crystal  symmetry  system  functional  remark  result  experiment
orthorhombic MgZr8(021)  Cmcm  -  DFT-r2SCAN  perhaps lowered by a distortion  surface formation energy 1.72 J m-2  -
tetragonal BiTh2N2(001)  I4/mmm  -  DFT-r2SCAN  on the Th side of (001), nearest to Th  r2SCAN E_act for surface dissociation of H2 (gas-phase initial state) 0.079 eV  -
tetragonal Mg7CdZn8Si16As32  I-4  -  r2SCANh  -  atomic volume 22.4 Å3/atom  -
CdZn4Se4S  Imm2  N on S's site  the study of a defect (r2SCAN, against HSE06's band edges)  -  defect formation energy for a midgap Fermi level, minimized over the allowed atomic chemical potentials 1.99 eV  -
InBi2Te  P4/mmm  (001) surface  r2SCAN+rVV10  -  surface formation energy 0.44 J m-2  -
orthorhombic PdPt31S32(010)  Immm  -  DFT-r2SCAN  -  IP 5.84 eV  -
TlHgAsS3  Cmce  -  r2SCAN+rVV10  -  atomic volume 25.1 Å3/atom  volume = 25.02 Å³/atom (diffraction)
orthorhombic Cu2ZnSnSe2S2  Fmm2  -  DFT-r2SCAN  -  ρ 5.17 g/cm3; formation energy ΔE_cp relative to the most competing phases 21 meV per atom; cohesive energy 3.45 eV/atom  -
triclinic PtGa15Se40  P1  -  r2SCAN+rVV10  -  G 13 GPa; Young's modulus E 32 GPa  -
orthorhombic Ga2Se2S  Imm2  -  the study of doping limits (r2SCAN+rVV10, against HSE06's band edges)  -  n-type doping limit below the conduction band minimum 0.058 eV; p-type Fermi-level pinning energy above the valence-band maximum 0.14 eV  -
rhombohedral ordered MgTe0.5Se0.5  R3m  -  r2SCAN+rVV10  -  minimum principal piezoelectric strain coefficient for a field along the polar axis -2.3 pC/N; maximum thickness-shear electromechanical coupling coefficient k² 2.5 %; highest e31,f of a substrate-clamped film 0.20 C/m²; (e31,f²/ε)_max 0.6 GPa  -
tetragonal Sc5Co2Ir  I4/mcm  -  DFT-r2SCAN  -  highest magnetic moment on any atom 0.81 μB; spontaneous magnetization 0.00 T; magnitude of the spin polarization at the Fermi level 0.00 %; energy of the lowest non-ferromagnetic order relative to the ferromagnetic state -4 meV per magnetic atom  -
trigonal ordered Cd0.2Zn0.8Te  P3m1  -  DFT-HSE06  -  computed minimum vertical gap between the valence and conduction bands 1.86 eV; computed E_gap with SO coupling 1.55 eV  -
orthorhombic ZnAlAsSe  Pmm2  -  DFT-r2SCAN  -  G 36 GPa; Young's modulus E 92 GPa  -
Na2Te2O7  Imma  -  DFT-r2SCAN  -  atomic volume 12.4 Å3/atom  -
monoclinic Sc3ZrO(111)  Cm  -  r2SCAN+rVV10  -  surface formation energy 1.68 J m-2  -